First-principles data

Crystal	Symmetry	System	Functional	Remark	Result	experiment
zinc-blende ZnSe	F-43m	Ga substituting for Zn, 1 in 16	PBEsol	-	computed widest gap near the Fermi level 0.973 eV; computed gap between filled and empty levels 0.000 eV	undoped ZnSe (sphalerite, F-43m): band gap = 2.58 eV (at Γ)
MgZnSi2P3N	P1, #1	-	r2SCAN	doubtful	hole mass (harmonic mean over directions) 0.651 m_e	-
BiInAsSb	R3m, #160	neutral arsenic-on-indium antisite defect, 28-atom supercell, referenced to the pure elements	PBE	doubtful: it includes the strain energy of another functional's geometry	defect formation energy -0.26 eV	-
AgSnTeSe	R3m, #160	(11-20) facet, 8.4 Å thin film	PBE	-	computed smallest direct gap 0.313 eV	-
CdZnSb3I	Cc, #9	-	PBE	doubtful	hole mass (harmonic mean over directions) 0.595 m_e	-
ordered InSe0.5S0.5	P3m1, #156	2D sheet, N = 2 layers	PBE+D3(BJ)	-	mean distance to the nearest neighbour 2.599 Å; height between the outermost atoms 13.39 Å; mean spacing of the layers 8.019 Å	-
HfTiO4	I41md	(110) surface, 9.4 Å film	PBEsol	-	electron affinity 4.66 eV	-
ordered HfGe0.5Si1.5N4	Pm, #6	-	PET-OMAD-S (machine-learned potential)	-	elastic Debye temperature 451.0 K	-
rhombohedral lanthanum oxyfluoride	-	(11-20) facet, 4.0 Å thin film	PBEsol	-	electron affinity 1.29 eV	-
CaHfAg2Sn4	P4/mmm, #123	neutral vacant silver site (next to 4 Ca and 8 Sn), 32 atoms/cell	PBEsol	-	mean outward shift of the defect site's first shell of neighbours -0.009 Å; largest shift of a host atom 0.086 Å	-
MgGeO3 (magnesium metagermanate)	C2/m, #12	-	PBEsol	-	lowest optical phonon at the zone centre (negative if imaginary) 136.1 cm⁻¹	-
MnSn2 (manganese distannide)	I4/mcm, #140	(101) facet, 8.2 Å thin film	PBE	doubtful: it includes the strain energy of another functional's geometry	surface energy 0.61 J/m2	-
Ga3Al2P4As	Cm	neutral P vacancy (site 3 of 4), 30-atom cell	PBEsol	-	mean outward shift of the defect site's first shell of neighbours -0.226 Å; largest shift of a host atom 0.298 Å	-
PbGe3O8	Immm, #71	neutral vacant germanium site (site 1 of 2), 24-atom supercell, referenced to the pure elements	SevenNet-l3i5 (machine-learned potential)	-	defect formation energy 9.81 eV	-
α-germanium selenide	Pnma, #62	2D sheet, 1-layer-thick film	LDA	-	computed band gap 1.09 eV	GeSe (Pnma): band gap = 1.26 eV (nanostructure, 4 layers, diffuse reflectance)
Ga6AlIn5As3Sb9	Cm, #8	-	r2SCAN	-	volume 29.8 Å³/atom	-
P-gold(I) bromide	-	2D sheet, N = 3 layers	HSE06@PBE	-	ionization energy 5.75 eV	-
osbornite (titanium nitride)	-	(001) facet, 16.8 Å thin film	PBE	-	density of states within about 0.2 eV of the Fermi level 0.414 states/eV per atom	-
LiFe6Si2Ge2	R3m, #160	-	PW91	doubtful: it includes the strain energy of another functional's geometry	energy of formation -0.25 eV/atom	-
InGaMgO4	R3m, #160	antimony-on-magnesium substitution, 1 out of 4	LDA	-	computed widest gap near the Fermi level 0.679 eV; computed gap between filled and empty levels 0.000 eV	-
WGeSi	Cmcm, #63	(010) facet, 4.0 Å thin film	PBE	-	surface energy 1.52 J/m2	-
ordered Al0.5Ga0.5Cl3	C2, #5	-	PBE+D3(BJ)	-	bulk modulus 21 GPa	-
ordered Na0.5Li0.5NbBr6	Pc, #7	2D sheet, 1-layer-thick film	LDA	-	electron affinity 5.38 eV	-
ordered W0.5Mo0.5Si2	Cmme, #67	(110) facet, 3.9 Å thin film	PBEsol	-	density of states within about 0.2 eV of the Fermi level 0.525 states/eV per atom	-
LaOI (lanthanum oxyiodide)	P4/nmm, #129	-	PBE+D3(BJ)	-	lattice constant a 4.141 Å; lattice constant c 9.002 Å; density 6.064 g/cm³; mean distance to the nearest neighbour 2.749 Å; mean distance from La to its 4 nearest neighbours 2.389 Å	a = 4.144, c = 9.126 Å (PbFCl type)
TiVSi4	Amm2, #38	tungsten-on-vanadium substitution, 1 out of 6	PBE	-	density of states within about 0.4 eV of the Fermi level 0.516 states/eV per atom	-
NbMoS4	Cm	sheet, 1 layer	PBE+D3(BJ)	-	cleavage energy 0.60 J/m2	-
Ta6CN5	Amm2	(010) surface, 4.6 Å film	RPBE	-	density of states within about 0.2 eV of the Fermi level 1.038 states/eV per atom	-
hexagonal Na3P	P63/mmc	Ge substituting for P, 1 in 6	PBE	doubtful: it includes the strain energy of another functional's geometry	substitution energy 1.62 eV	-
TiMoS2Se2	P-6m2	-	GFN1-xTB (tight binding)	-	density of states within about 0.4 eV of the Fermi level 0.678 states/eV per atom	-
HfZrAu3In3	Fmm2, #42	-	PET-MAD-S 1.6 (machine-learned potential)	-	shear modulus (Hill average) 32.03 GPa; Young's modulus (Hill average) 87.12 GPa; highest zone-centre vibration of the computed cell 204.8 cm⁻¹; energy of mixing from Zr2Au3In3 and Hf2Au3In3 in the P-4m2 structure -2.290 meV/atom	-
Sb2AsS2	C2/m	(110) surface, 3.7 Å film	PBEsol	-	surface energy 0.44 J/m2	-